Calculated properties

Within PBE+U, Fe2Li5Ni3O10 (No. 2) is found to have a largest local magnetic moment (spin contribution) of 3.810 μ_B. B20 CoGe (No. 198) (at 5 GPa) was studied in PBE, where its average volume per atom equals 12.1 Å³/atom. NaMgAs (P4/nmm) (+2.4% biaxial strain in the (001) plane) was studied in PBE, where its a-axis lattice constant equals 4.525 Å, its c equals 7.066 Å, its ρ equals 2.805 g cm⁻³, its mean nearest-neighbour distance equals 2.802 Å, its shortest Mg–neighbor distance in the first coordination shell equals 2.720 Å and its maximum first-shell bond length around magnesium equals 2.720 Å. When unstrained NaMgAs (P4/nmm) is measured, a = 4.422, c = 7.138 Å (diffraction). CoFe4Pt3 (No. 139) (+2.4% biaxial strain in the (001) plane, other dimensions held) was studied in PBE (remark: doubtful), where its strain energy equals 18.40 meV per atom. Within LDA, YAlZrO5 (Amm2) (at 6 GPa) is found to have a me* of 0.66 m₀. MoNb3O6 (No. 146) (+0.5% biaxial strain in the (0001) plane) was studied in r2SCAN, where its DOS within ~0.2 eV of EF equals 0.660 states/eV per atom, its strain energy equals 0.523 meV per atom and its half-trace of the in-plane stress tensor (compression negative) equals 1.549 GPa. hcp Co (+3.6% biaxial strain in the (0001) plane, other dimensions held) was studied in EAM (force field), where its lowest optical phonon frequency at Γ (imaginary shown as negative) equals 154.1 cm^-1. Ga2Se2Te (No. 160) was studied in rev-vdW-DF2, where its average volume per atom equals 23.8 Å³/atom. Measurements on Ga2Se2Te (I41md) find a volume of 28.26 Å³/atom (diffraction). Within PBE, chalcopyrite AgGaS2 (I-42d) (+3% biaxial strain in the (001) plane, other dimensions held) is found to have a strain energy of 14.87 meV per atom and a half-trace of the in-plane stress tensor (compression negative) of 3.468 GPa. Within MEAM (force field), Co4Fe3 (No. 166) is found to have a bulk modulus B0 of 226 GPa. Within r2SCAN, Ti2SiGeO8 (Imm2) (-2% biaxial strain in the (001) plane) is found to have an average volume per atom of 9.3 Å³/atom. Within PBEsol, InLuSr2 (No. 225) is found to have a DOS within ~0.2 eV of EF of 0.551 states/eV per atom and an average vF of 3.841 10⁵ m/s.